Calculated properties

PBEsol run on Ag₂InF₅ [Cmcm], ε_biax = +0.5% in the (010) plane finished: harmonic mean of the directional hole effective masses = 3.179 mₑ
r2SCAN+D3(BJ)+SOC run on S₂As₂O₉ [P2₁/c], at a pressure of 0.5 GPa finished: harmonic mean of the directional hole effective masses = 2.385 mₑ
LDA run on Na₂BePbP₂ [P3m1] (remark: doubtful: the gap is so narrow that the bands may be inverted) finished: harmonic mean of the directional hole effective masses = 0.263 mₑ
LDA run on Rb2NbO3F [I4mm] finished: harmonic mean of the directional hole effective masses = 1.574 mₑ
r2SCAN+D4 run on C₄H₁₁NO₂ [P2₁/c] finished: harmonic mean of the directional hole effective masses = 1.673 mₑ
WC run on hexagonal lanthanum oxide (remark: doubtful) finished: harmonic mean of the directional hole effective masses = 1.899 mₑ
rev-vdW-DF2 run on delta-GaSe [P63mc], +3.6% shear strain between [11-20] and [0001] finished: harmonic mean of the directional hole effective masses = 0.191 mₑ, strain-induced change in total energy = 0.870 meV per atom, shear component of the stress tensor = 0.310 GPa; vs observed: GaSe (P63mc): hole mass = 1.33 m_e (film, 2 layers, in the basal plane, room-temperature ARPES)
r2SCAN+D3(BJ) run on CsKLaBiS₄ [P2/m] finished: harmonic mean of the directional hole effective masses = 0.907 mₑ